Calculated properties

cubic perovskite AlLaO₃ was studied in r²SCAN, where its volume equals 11 Å³/atom. As measured, AlLaO3 (Pm-3m) has a volume of 11.08 Å³/atom (diffraction).
Within GGA-PBEsol, Cu2GeS3 (Imm2) (+0.5% biaxial strain in the (001) plane) is found to have a volume of 18 Å³/atom.
Within r²SCAN, CdRhSr₂N (No. 123) (under uniaxial strain of -2% in the [001] direction) is found to have a volume of 23 Å³/atom.
Within GGA-PBEsol, TiCr2AlC2 (P63/mmc) (+2% uniaxial strain along [0001]) is found to have a volume of 11 Å³/atom.